Compound & Symmetry & System & Theory & Result & observed \\
\hline
tetragonal ZnRh$_2$Ge & P4/mmm, tetragonal & - & HSE06 & formation energy -0.68 eV atom⁻¹ & - \\
rhombohedral CuCaF$_6$ & R-3, rhombohedral & -0.8% (0001) biaxial strain & SevenNet-l3i5 (machine-learned potential) & E$_{strained}$ − E$_{unstrained}$ 0.092 meV per atom; average of the two in-plane principal stresses (tension taken as positive) -0.131 GPa & - \\
orthorhombic MnCa$_2$O$_3$ & Immm, orthorhombic & constrained to the Ca$_2$CuO$_3$ lattice & r²SCAN & average nearest-neighbor distance 2.043 angstrom; average of the 4 shortest interatomic distances from the Mn site 1.917 angstrom & - \\
YNi2GeP & I4mm & - & PBEsol & mean density of states in a window of roughly ±0.2 eV centred on E$_F$ 0.445 states/eV per atom; shear modulus (VRH average) 75.48 GPa; aggregate Young's modulus Y (VRH) 193.3 GPa; stiffness matrix element C11 247.8 GPa; stiffness matrix element C12 68.75 GPa; stiffness matrix element C13 114.3 GPa & - \\
monoclinic MoAsP & C2/m, monoclinic & - & r²SCAN & Debye temperature Θ$_D$ from the average sound velocity 495.5 K & - \\
half-Heusler PtMgSb & F-43m, cubic & +1% (110) biaxial strain & r²SCAN & volume 21.0 Å^3/atom & - \\
monoclinic V$_2$MgO$_6$ & C2/m, monoclinic & - & r²SCAN & volume 13.0 Å^3/atom & volume = 11.28 Å³/atom (diffraction) \\
monoclinic Sn$_4$PbMgS$_6$ & P2/m, monoclinic & - & r²SCAN & compression modulus 52 GPa & - \\